Computed values

tetragonal Pr2VCrO6 in P4/mmm, tetragonal | SevenNet-0 (machine-learned potential) | average volume per atom: 12 Å³ per atom
tetragonal Fe2Pd3 in I4/mmm, tetragonal | DFT (PBE) | average volume per atom: 14 Å³ per atom
orthorhombic Cu3In5Sn3Sb in Amm2, orthorhombic, +0.8% strain applied along the [010] axis | DFT (PBEsol) | average volume per atom: 23 Å³ per atom
monoclinic C2GeSi in C2/m, monoclinic | DFT (PBE) | average volume per atom: 12 Å³ per atom
tetragonal TiWNiCu in P4mm, tetragonal | DFT (PBEsol) | average volume per atom: 13 Å³ per atom
tetragonal ZrTiN2 in P4/mmm, tetragonal, under biaxial strain of -2.4% in the (001) plane | DFT (PBEsol) | average volume per atom: 10 Å³ per atom
zinc-blende SiC, under biaxial strain of +0.5% in the (111) plane | GFN1-xTB (tight binding) | average volume per atom: 11 Å³ per atom; vs measured: unstrained SiC (F-43m): volume = 10.35 Å³/atom (diffraction)
orthorhombic CaMgTi2O6 in Imm2, orthorhombic | DFT (PBE) | average volume per atom: 11 Å³ per atom
Na2Te3 in Cmce | PBE+D3 (remark: doubtful: it relaxed to a cell whose proportions differ from the given one's by over 8%) | average volume per atom: 31 Å³ per atom
TaNbP2 in Imm2, Imm2 order with 17% unlike pairs | DFT (PBE) | average volume per atom: 16 Å³ per atom
rhombohedral Ti2Mo2C3 in R3m, rhombohedral, under biaxial strain of +1% in the (0001) plane | DFT (PBEsol) | average volume per atom: 11 Å³ per atom
tetragonal La2RuCuSb4 in P-4m2, tetragonal | PET-OMat-S (machine-learned potential) | average volume per atom: 25 Å³ per atom
orthorhombic V2OTeI2 in Pmm2, orthorhombic | r²SCAN+rVV10 | average volume per atom: 23 Å³ per atom
monoclinic Mg10TlGa in C2, monoclinic, under biaxial strain of -4.5% in the (001) plane | DFT (PBE) | average volume per atom: 22 Å³ per atom
trigonal GeC in P3m1, trigonal, under biaxial strain of -4.5% in the (0001) plane | DFT (PBEsol) | average volume per atom: 11 Å³ per atom
triclinic TaVMoO8 in P1, triclinic, P1 ordering, 100% unlike pairs | r²SCAN+rVV10 | average volume per atom: 13 Å³ per atom